Simulation summary

crystal  symmetry  system  measured  theory  computed band-gap energy [eV]
ordered Mg₀.₅Zn₀.₅F₂  No. 65  [010] axis strained by +1.6%, remaining dimensions unchanged  -  HSE06@PBE  7.7
wurtzite AlN  P63mc  -1.5% biaxial strain in the (0001) plane, other dimensions held  unstrained AlN (adamantine, P63mc): band gap = 6.2 eV (300 K)  HSE06@PBE  5.8
delta-AuSn  P63/mmc  +3% biaxial strain in the (10-10) plane, other dimensions held  unstrained AuSn (B8_1, P63/mmc): band gap = 0 eV (a metal, no gap)  DFT-r2SCAN  0.0
ordered MoSe₀.₅Te₁.₅  No. 156  -  -  GW (G0W0 from PBEsol)  0.9
Ga2PBr  R3m  -  -  PBE0@PBE  2.5
Ga₄InAlP₄As₂  No. 8  -  -  DFT-HSE06  2.0
tantalum oxide (Ta₂O₅)  No. 65  -  Ta2O5 (phase not stated): band gap = 4.1 eV (approximate value)  RPBE  2.1
pyrophanite (TiMnO₃)  No. 148  -  -  HSE03  3.1
scandium bismuth ruthenium oxide (ScBi₂RuO₆)  No. 146  -  -  DFT-r2SCAN  0.0
yttrium niobium oxide (YNbO₄)  No. 14  (001)-plane biaxial strain: +2.4%  unstrained YNbO4 (C2/c): band gap = 4.4 eV (transmittance)  PBE0@PBE  4.8
wurtzite CdTe  P63mc  +0.8% biaxial strain in the (0001) plane  CdTe (P63mc): band gap = 1.47 eV (film, UV-Vis absorption)  HSE06@PBE  1.5
gold vanadium oxide (AuVO₂)  No. 166  spin-unpolarized  -  DFT-HSE06  0.0
beta-SrSi2  I41/amd  +2.4% uniaxial strain along [001]  unstrained SrSi2 (P4132): band gap = 0.04 eV (infrared optical conductivity)  MS2  0.0
chromium telluride (CrTe₂)  -  2D slab, uniaxial Δa/a_0 = +1.6% at fixed transverse dimensions, with a the shortest lattice vector  -  DFT-PBEsol  0.0
CdMg2ZnTe4  P-42m  -  -  HSE06@PBE  2.4
ordered PbGe₀.₅Si₀.₅  No. 160  at the lattice parameters of Sn₂GeSi  -  DFT-PBE  0.0
ordered AlP₀.₅As₀.₅  No. 160  (11-20)-plane biaxial strain: +2.25%  -  GW (G0W0 from PBE)  1.9
wurtzite CdSe  P63mc  -2% uniaxial strain along [0001]  unstrained CdSe (P63mc): band gap = 1.8 eV (295 K)  DFT-PBEsol  0.6
lithium iron niobium oxide (Li₃Fe₃NbO₈)  No. 166  [0001] axis strained by +1.5%, remaining dimensions unchanged  -  DFT-PBE  0.0
lutetium bismuth aluminum oxide (LuBiAl₂O₆)  No. 146  (0001)-plane biaxial strain: -1.2%  -  PBEsol+D3  3.0
M'-TaYO₄  No. 13  -2.25% biaxial strain parallel to (001), zero out-of-plane strain  unstrained TaYO4 (P2/c): band gap = 5.1 eV (powder, absorption edge and luminescence excitation)  DFT-HSE06  5.6
AlGaBN₃  No. 156  under 10 GPa  -  GW (G0W0 from PBE)  4.0
ScInPBr  No. 99  -  -  rev-vdW-DF2  0.0
platinum iridium silicide (Pt₃IrSi₄)  No. 6  (001)-plane biaxial strain: +3%  -  DFT-PBE  0.0
Mo2Co3Ni3  P4mm  -  -  DFT-PBE  0.0
rocksalt KBr  -  -  band gap = 7.4 eV  HSE06@PBE  5.6
Ru-Ni compound Ru₃Ni₂  No. 123  -  -  DFT-PBE  0.0
SnGeSi2O8  P2/m  +3% uniaxial strain along [010]  -  DFT-PBEsol  1.9
Sr₂NCl  No. 166  (0001)-plane biaxial strain: +2%  -  HSE06@PBE  3.0
1:2 ordered perovskite Nb₂MgBa₃O₉  -  -  -  PBE0@PBE  5.4
Ga2AlAs3  Imm2  +2% biaxial strain in the (001) plane  -  GW (G0W0 from PBE)  1.5
Ce-Cu-Bi compound CeCuBi  No. 216  -  -  DFT-PBEsol  0.0